Calculated properties

[SevenNet-0 (machine-learned potential)] Sr3Sn2GeF18 in Immm: cell volume per atom = 21 Å³/atom
[r²SCAN] dipotassium pentaselenide in C2/m: cell volume per atom = 29 Å³/atom
[r2SCAN-L] copper cadmium tin selenide in Fmm2: cell volume per atom = 25 Å³/atom; vs lab value: Cu2CdSnSe4 (I-42m): volume 24.26 Å³/atom (diffraction)
[r²SCAN] Li3AsSSe3 in Cm (remark: doubtful: the cell isn't fully relaxed): cell volume per atom = 23 Å³/atom
[SG4] Zn4Si4Bi6SbP in P1: cell volume per atom = 28 Å³/atom
[SevenNet-l3i5 (machine-learned potential)] V4Pd in Fmmm: cell volume per atom = 14 Å³/atom
[PBEsol] fluorite protactinium(IV) oxide: cell volume per atom = 13 Å³/atom; vs lab value: volume 13.90 Å³/atom (diffraction)
[PBEsol] ZnCd4S2Te3 in Cm: cell volume per atom = 29 Å³/atom
[PBEsol] TlSbO4 in Cmmm: cell volume per atom = 13 Å³/atom
[SevenNet-0 (machine-learned potential)] Ni3RhAg2Cu6 in I4mm: cell volume per atom = 13 Å³/atom
[PET-MAD-S 1.6 (machine-learned potential)] Hf4InC2As in P-6m2: cell volume per atom = 17 Å³/atom
[MACE-MPA-0 (machine-learned potential)] Lu4S3O4 in Amm2: cell volume per atom = 16 Å³/atom